Task: estimate the GGA-PBEsol result for LaPd<sub>2</sub>GeSb [P4/nmm].
Answer: min. optical phonon freq. at Γ (imag. as negative) 36.02 cm⁻¹

Q: What does LMBJ give for AgHgSI [Pmma] ((001) in-plane biaxial strain of +0.8%)?
A: The hole effective mass (harmonic mean over directions) is 1.643 m_0.

Q: What does r2SCAN meta-GGA give for Cd<sub>3</sub>MgZn<sub>2</sub>Se<sub>5</sub>Te [Cm] (sheared by +1.5% between the [100] and [010] axes)?
A: The calculated energy gap is 1.42 eV.

Task: estimate the HSE06 hybrid DFT result for Cs<sub>3</sub>SO<sub>4</sub>H [P-43m] (uniaxially strained by +1% along [111]).
Answer: cell parameter a 6.022 Å, calculated density 3.770 g cm⁻³, nearest-neighbor distance averaged over all atoms 2.157 Å, shortest O nearest-neighbour distance 1.476 Å, longest O bond length in the first coordination shell 1.476 Å and ⟨ε<sub>⊥</sub>⟩ -0.266 %

Task: estimate the HSEsol result for PbB2SnO6 [R-3].
Answer: calculated energy gap 4.78 eV

Task: estimate the r2SCAN meta-GGA result for HfGe2 [Cmcm] (-3% uniaxial strain along [100]).
Answer: cell parameter a 3.668 Å, unit-cell parameter b 15.16 Å, c lattice constant 3.774 Å, calculated density 10.24 g cm⁻³, nearest-neighbor distance averaged over all atoms 2.649 Å and shortest Hf nearest-neighbour distance 2.735 Å
When HfGe2 (Cmcm) is measured, a = 3.815, b = 15.004, c = 3.78 Å (diffraction, on the paper's own axes).

Q: What does GGA-PBEsol give for V8Re [I4/mmm]?
A: The c<sub>33</sub> is 359.1 GPa, the c<sub>44</sub> is 47.99 GPa, the Voigt-Reuss-Hill Poisson ratio ν<sub>VRH</sub> is 0.368, the v<sub>L</sub> (polycrystal) is 6.013 km s⁻¹, the polycrystalline transverse sound velocity is 2.744 km s⁻¹ and the Debye temperature from elastic constants is 390.9 K.

Task: estimate the mBJ result for SnGe<sub>2</sub>SeTe<sub>2</sub> [Cm] (uniaxially strained by -0.75% along [010]).
Answer: calculated energy gap 0.58 eV

Q: What does r2SCAN meta-GGA give for hafnium zirconium boride (HfZrB) [P2/m] (+1.6% biaxial (001) strain at constant perpendicular cell length)?
A: The average DOS within approximately ±0.4 eV of the Fermi level is 0.573 states/eV per atom, the E<sub>strain</sub> is 9.097 meV/atom and the average in-plane stress (σ<sub>xx</sub> + σ<sub>yy</sub>)/2 (tensile > 0) is 5.367 GPa.

Q: What does DFT-LDA give for the Pt-Ni compound PtNi<sub>7</sub> [P-6m2] ((0001) in-plane biaxial strain of +2.4%)?
A: The average DOS within approximately ±0.2 eV of the Fermi level is 2.026 states/eV per atom, the spin polarization around the Fermi energy is -80.48 % and the largest atomic spin magnetic moment is 0.681 Bohr magnetons.

Q: What does PET-OMat-S (machine-learned potential) give for the Ta-Pd-Al compound TaPd<sub>6</sub>Al [P4/mmm]?
A: The min. optical phonon freq. at Γ (imag. as negative) is 99.50 cm⁻¹.

Task: estimate the rVV10 result for C<sub>6</sub>H<sub>16</sub>Ga<sub>2</sub>Cl<sub>4</sub>N<sub>2</sub> [P-1].
Answer: electron band mass 1.82 m_0

Task: estimate the PET-OMat-S (machine-learned potential) result for niobium diarsenide (NbAs<sub>2</sub>) [Pa-3].
Answer: cell volume per atom 22.2 Å³ per atom
In experiments on NbAs2 (C2/m), the volume is 18.01 Å³/atom (295 K, diffraction).

Task: estimate the DFT-LDA result for SiSb<sub>2</sub>Te<sub>4</sub> [R3m] (R3m configuration, 10% heteroatomic pairs) (remark: doubtful: it includes the strain energy of another functional's geometry).
Answer: heat of formation -0.03 eV atom⁻¹

Q: What does WC give for V5MnOs4 [P4/mmm] (remark: doubtful: it includes the strain energy of another functional's geometry)?
A: The heat of formation is -0.27 eV atom⁻¹.

Task: estimate the BLYP result for the Nb-W-Mo compound NbW<sub>4</sub>Mo<sub>5</sub> [P4/mmm].
Answer: cell volume per atom 16.8 Å³ per atom

Task: estimate the SOGGA11 result for K3Ag3SbAs [R3m].
Answer: cell volume per atom 34.3 Å³ per atom

Q: What does GGA-PBEsol give for BaZn2 [C2/c]?
A: The cell parameter a is 9.298 Å, the unit-cell parameter b is 7.475 Å, the c lattice constant is 4.915 Å, the calculated density is 6.074 g cm⁻³, the nearest-neighbor distance averaged over all atoms is 2.876 Å and the β (conventional cell) is 120.9 deg.

Q: What does GGA-PBEsol give for orthorhombic Li2RbBrCl2 [Immm, No. 71] (+0.8% [010] uniaxial strain)?
A: The cell volume per atom is 23.9 Å³ per atom.

Task: estimate the HSE06 hybrid DFT result for tantalum chromium aluminum carbide (Ta<sub>3</sub>CrAl<sub>2</sub>C<sub>2</sub>) [P3m1] ((0001) in-plane biaxial strain of +3%).
Answer: cell volume per atom 13.8 Å³ per atom

Q: What does WC give for yttrium scandium aluminum carbide (YSc<sub>2</sub>AlC) [P4/mmm] (remark: doubtful: it includes the strain energy of another functional's geometry)?
A: The heat of formation is -0.56 eV atom⁻¹.

Q: What does r2SCAN meta-GGA give for MgGeAl<sub>2</sub>In<sub>2</sub>O<sub>8</sub> [Cm]?
A: The electron band mass is 1.17 m_0.

Q: What does r2SCAN meta-GGA give for the Co-Pt-Ni compound CoPtNi [P3m1] (+3% biaxial (11-20) strain at constant perpendicular cell length)?
A: The total magnetic moment per atom is 0.99 μB per atom.

Task: estimate the GW (G0W0@PBEsol) result for Sn<sub>4</sub>Se<sub>3</sub>SC<sub>4</sub>N<sub>4</sub>F<sub>4</sub> [Pm] ((001) in-plane biaxial strain of -1.5%).
Answer: calculated energy gap 3.85 eV